Calculated properties

Al by DFT (PBEsol) -> bulk modulus K 84 GPa; vs lab value: bulk modulus 70 GPa (approximate)
zinc-blende AlAs [F-43m] by DFT (PBE) -> bulk modulus K 67 GPa; vs lab value: bulk modulus 74 GPa (X-ray diffraction in a diamond anvil cell)